DFT results

Compound, Symmetry, System, Theory, Remark, ω_max(Γ) [1/cm], experiment
4H-CSi, -, "under biaxial strain of +1.5% in the (0001) plane, other dimensions fixed", Tersoff (force field), without LO-TO splitting, 971, "unstrained CSi (3-layer polytype, F-43m): highest zone-centre phonon = 795 cm⁻¹ (Raman)"
marcasite-type RuSb2, "Pnnm, no. 58", "under biaxial strain of +2.4% in the (001) plane, other dimensions fixed", PBE, without LO-TO splitting, 208, -